Computed values

When monoclinic Nb1 Ta1 W2 in C2/m is calculated with DFT (r2SCAN), the average volume per atom is 17 Å3/atom.
When orthorhombic Ni1 Pt2 Zn1 in Cmmm is calculated with DFT (r2SCAN), the average volume per atom is 13 Å3/atom.
In the lab, PdCd (P4/mmm) shows a volume of 16.64 Å³/atom (diffraction). When L10 PdCd is calculated with AM05, the average volume per atom is 17 Å3/atom.
When rhombohedral Cd1 O3 Sn1 in R3c is calculated with optB88-vdW, the average volume per atom is 13 Å3/atom.
Measurements on Te1 Zn1 (F-43m) find a volume of 28.22 Å³/atom (diffraction). When hexagonal Te1 Zn1 in P6$_3$mc is calculated with DFT-LDA, the average volume per atom is 27 Å3/atom.
When rhombohedral Cs1 Na3 P2 Rb2 in R$\bar{3}$m is calculated with DFT (r2SCAN), the average volume per atom is 36 Å3/atom.
We ran MACE-MPA-0 (machine-learned potential) on trigonal Co2 P2 Zr1 in P$\bar{3}$m1 (uniaxial strain ∥ [11$\bar{2}$0]: +3%) and found that its average volume per atom is 14 Å3/atom.
We ran DFT (PBEsol) on hexagonal Hf4 In1 N2 Zn1 in P$\bar{6}$m2 and found that its average volume per atom is 16 Å3/atom.